DFT results

compound & space group & system & method & remark & atomic volume [A^3/atom] & experiment \\
\hline
Hf4C3N & Pm-3m, cubic & - & MS2 & - & 12 & - \\
ZrTiNi & P4/nmm, tetragonal & - & r2SCAN & - & 16 & - \\
4H-zinc sulfide & - & - & r2SCAN+D3(BJ) & - & 19 & volume = 19.81 Å³/atom (4-layer polytype, diffraction) \\
GaAl4PN4 & P1, triclinic & - & PBEsol & - & 12 & - \\
In4Al2PSb5 & P3m1, trigonal & biaxially strained by -3% in the (0001) plane & PBEsol & - & 30 & - \\
TiAuAl & Immm & - & PBEsol & - & 16 & - \\
MgCdTe2 & R3m, rhombohedral & uniaxially strained by -1% along [0001] & HSE06 & - & 34 & - \\
ZnIn4N4S & R3m & -2% biaxial strain in the (0001) plane & PET-OMAD-S (machine-learned potential) & - & 16 & - \\
silicon monosulfide & Cmc21, orthorhombic & biaxially strained by +2% in the (010) plane & LDA & doubtful: the cell's symmetry or starting geometry may have kept it from a lower structure & 21 & - \\
LaIrIn5 & P4/mmm & - & SCAN & - & 24 & - \\
FePt4Ni4 & I4/mmm, tetragonal & - & HSE06 & doubtful & 13 & - \\
SnGeSi6 & Pmm2 & at 4 GPa & GFN1-xTB (tight binding) & - & 22 & - \\